Task: estimate the r²SCAN result for NaAg₃F₄ (Pmmn).
Answer: average volume per atom 16 A^3/atom

In experiments on SrCO3 (Pnma), the volume is 12.95 Å³/atom (diffraction).
Q: What does r²SCAN give for post-aragonite SrCO₃?
A: The average volume per atom is 12 A^3/atom.